{"compound": "MoTaCSi", "space_group": "R3m, #160", "method": "SevenNet-l3i5 (machine-learned potential)", "bulk modulus [GPa]": 192}
{"compound": "Cu2GaScSe4", "space_group": "I-4", "method": "PET-OMat-S (machine-learned potential)", "bulk modulus [GPa]": 60}
{"compound": "Cd4S2SeTe", "space_group": "Cmmm, #65", "method": "PET-OMAD-S (machine-learned potential)", "bulk modulus [GPa]": 67}
{"compound": "La2YAlO6", "space_group": "Pm, #6", "method": "DFT-PBE", "bulk modulus [GPa]": 90}
{"compound": "monoclinic H2CdO2", "expt.": "H2CdO2 (P-3m1): bulk modulus = 37.6 GPa (powder, 300 K, X-ray diffraction in a diamond anvil cell)", "method": "DFT (LDA)", "bulk modulus [GPa]": 93}
{"compound": "V4CN3", "space_group": "Cmmm, #65", "method": "MACE-MPA-0 (machine-learned potential)", "bulk modulus [GPa]": 294}
{"compound": "SrBiO2I", "space_group": "Cmcm, #63", "method": "PET-OMat-S+D3(BJ) (machine-learned potential)", "bulk modulus [GPa]": 40}
{"compound": "titanium orthosilicate", "space_group": "F-43m, #216", "method": "DFT-PBE", "bulk modulus [GPa]": 111}
{"compound": "rock-salt scandium mononitride", "expt.": "bulk modulus = 221 GPa (powder, synchrotron XRD in a diamond anvil cell to 53.9 GPa)", "method": "PBE+rVV10L", "bulk modulus [GPa]": 204}
{"compound": "InAlPSb", "space_group": "Pmm2, #25", "system": "lattice fixed to that of InGaPSb", "method": "DFT-PBEsol", "bulk modulus [GPa]": 61}
{"compound": "Ca2YInTe5", "space_group": "P21, #4", "method": "PET-OMAD-S (machine-learned potential)", "bulk modulus [GPa]": 35}
{"compound": "δ-TiH2", "space_group": "Fm-3m", "expt.": "TiH2 (I4/mmm): bulk modulus = 142 GPa (powder, synchrotron X-ray diffraction to 90 GPa)", "method": "MACE-MPA-0 (machine-learned potential)", "remark": "doubtful: the cell is unstable against strain in DFT", "bulk modulus [GPa]": 162}
{"compound": "CdZnSn2O6", "space_group": "R3, #146", "method": "DFT (LDA)", "bulk modulus [GPa]": 164}
{"compound": "TiCu", "space_group": "R-3m, #166", "method": "EAM (force field)", "remark": "doubtful: it relaxed to a cell whose proportions differ from the given one's by over 8%", "bulk modulus [GPa]": 90}
{"compound": "In6P2As3Sb", "space_group": "P3m1, #156", "method": "PET-OMAD-S (machine-learned potential)", "bulk modulus [GPa]": 64}
{"compound": "VNbCN", "space_group": "P-6m2, #187", "method": "PET-MAD-S 1.6 (machine-learned potential)", "bulk modulus [GPa]": 235}